Comparing methods with experiment: lattice constant a

O3-NaTiO2 (R-3m). Calculations give 2.955 Å with DFT-PBEsol, 2.995 Å with DFT-PBE and 2.975 Å with DFT-r2SCAN. Measurements give 3.037 Å (powder XRD) and 3.045 Å (295 K, powder diffraction).

NiAs-type IrSn. Calculations give 3.992 Å with DFT-r2SCAN, 3.982 Å with DFT-PBEsol and 4.026 Å with DFT-PBE. Measurements give 3.99 Å (NiAs type), 3.988 Å (NiAs type, 298 K) and 3.98 Å (B8_1).

LuPt2Si2 (I4/mmm). Calculations give 4.102 Å with DFT-PBEsol and 4.141 Å with DFT-r2SCAN. Experiment gives 4.095 Å (diffraction).

Gd3CuSnS7 (P63). Calculations give 9.781 Å with DFT-PBEsol and 9.873 Å with PBE+U. In the lab it is 9.8 Å (hexagonal) and 9.809 Å (hexagonal).

Ti5Ga3 (P63/mcm). Calculations give 7.541 Å with DFT-PBEsol. In the lab it is 7.604 Å (diffraction).

matlockite-type SrClF (P4/nmm). Calculations give 4.113 Å with r2SCAN+D4, 4.136 Å with PBE0, 4.092 Å with DFT-PBEsol, 4.206 Å with BEEF-vdW, 4.115 Å with rev-vdW-DF2, 4.139 Å with DFT-HSE06, 4.166 Å with DFT-PBE and 4.127 Å with DFT-r2SCAN. Experiment gives 4.126 Å (PbFCl type).

YbHBr (P4/nmm). Calculations give 3.846 Å with DFT-HSE06. Experiment gives 3.911 Å (powder, Guinier X-ray diffraction).

Mg2GeO4 (Fd-3m). Calculations give 8.242 Å with DFT-HSE06, 8.242 Å with DFT-r2SCAN and 8.26 Å with DFT-PBEsol. In the lab it is 8.255 Å (spinel, high-pressure phase).

beta-Si3N4. Calculations give 7.627 Å with DFT-PBEsol, 7.664 Å with DFT-PBE, 7.605 Å with DFT-r2SCAN, 7.599 Å with DFT-HSE06 and 7.59 Å with DFT (LDA). In the lab it is 7.618 Å (β), 7.608 Å (hexagonal, 298 K, hexagonal form with the shorter c axis) and 7.607 Å (β, ceramic, sintered with BeO and MgO additions, X-ray diffraction).

Zr2AlC MAX phase (P63/mmc). Calculations give 3.319 Å with DFT-r2SCAN, 3.27 Å with DFT (LDA), 3.29 Å with DFT-PBEsol and 3.319 Å with DFT-PBE. In the lab it is 3.324 Å (polycrystal, XRD), 3.32 Å and 3.323 Å (powder XRD).

K2NiF4 (I4/mmm). Calculations give 3.983 Å with DFT-PBEsol and 4.065 Å with DFT-PBE. In the lab it is 4.013 Å (K2NiF4 type) and 4.01 Å (K2NiF4 type).

Y3Ni7B2 (P63/mmc). Calculations give 5.081 Å with DFT-PBE. Experiment gives 5.128 Å (298 K).